[PET-MAD-S 1.6 (machine-learned potential)] La2Zn2AlGa [Cm]: bulk modulus = 49 GPa
[hybrid DFT (HSE06)] V7Ge [Pm-3]: enthalpy of formation = -0.25 eV atom⁻¹
[r2SCAN+rVV10] TiMoS2Se2 [P-6m2]: calculated electronic band gap = 0.00 eV
[r2SCAN+D3(BJ)-ATM] aluminium tetraoxycarbide [Cmc21], under biaxial strain of -0.5% in the (001) plane: V/N = 12.2 A^3/atom; vs experiment: unstrained Al4CO4 (Cmc21): volume 12.46 Å³/atom (diffraction)
[DFT-PBEsol] Al3GaC2O2 [Fmm2], uniaxial strain ε = -0.8% along [010]: elastic strain energy = 0.495 meV/atom, uniaxial normal stress (compression negative) = -1.741 GPa
[r2SCAN+D3(BJ)] pyrite-type GeN2, +1.5% biaxial strain in (001), no Poisson relaxation (remark: without LO-TO splitting): highest Γ-point phonon frequency = 965 cm⁻¹
[WC] MgCu2GeTe3Se [Cm] (remark: doubtful: it includes the strain energy of another functional's geometry): enthalpy of formation = -0.27 eV atom⁻¹
[PET-MAD-S 1.6 (machine-learned potential)] HfTiZn2 [P4mm], fixed HfTiAg2 cell: min. optical phonon freq. at Γ (imag. as negative) = 116.9 cm⁻¹
[DFT-PBEsol] scandium sesquiselenide [Immm], uniaxially strained by +1% along [010], zero transverse strain: min. optical phonon freq. at Γ (imag. as negative) = 69.49 cm⁻¹
[DFT-PBEsol] Cs3RbCu2P2 [Pm], -3.6% biaxial strain in (100), no Poisson relaxation (remark: doubtful): ε∞ (isotropic average) = 7.680, directionally averaged long-wavelength refractive index = 2.771
[SevenNet-0 (machine-learned potential)] CoAgNi4Ga2 [I4/mmm]: Hill-averaged shear modulus GH = 54.26 GPa, E_Hill = 147.7 GPa, maximum phonon frequency at Γ (simulation cell) = 279.0 cm⁻¹, ν (Hill average) = 0.361, isotropic aggregate VP = 5.234 km s⁻¹, transverse elastic wave velocity in the polycrystal = 2.442 km s⁻¹
[DFT (r2SCAN)] scandium orthoniobate [C2/c]: electron effective mass m* = 1.55 m0